Computed values

* Cu3V2O8 in P-1, Hf substituting for V, 1 in 4: HSE06 hybrid DFT theoretical maximum gap around the Fermi energy 1.856 eV, theoretical E_LUMO − E_HOMO 1.856 eV, largest local spin magnetic moment μ_spin 0.786 Bohr magnetons; vs experimental value: undoped Cu3V2O8 (P-1): band gap = 2.18 eV (powder, diffuse reflectance)
* FrHO in Cmc21, No. 36, neutral Fr self-interstitial, 36-atom cell: vdW-DF-cx theoretical maximum gap around the Fermi energy 3.126 eV, theoretical E_LUMO − E_HOMO 0.000 eV
* ordered Mg0.75Cd0.25Se in P-43m, No. 215, neutral antisite Cd on the Mg sublattice, 32-atom cell: DFT-LDA theoretical maximum gap around the Fermi energy 1.800 eV, theoretical E_LUMO − E_HOMO 1.800 eV
* ZnC2O4 in P21/c, Ga substituting for Zn, 1 in 6: HSE06+D3(BJ) (remark: doubtful: the run may have ended in a false, metastable or unconverged electronic or spin state) theoretical maximum gap around the Fermi energy 3.359 eV, theoretical E_LUMO − E_HOMO 1.344 eV, largest local spin magnetic moment μ_spin 0.098 Bohr magnetons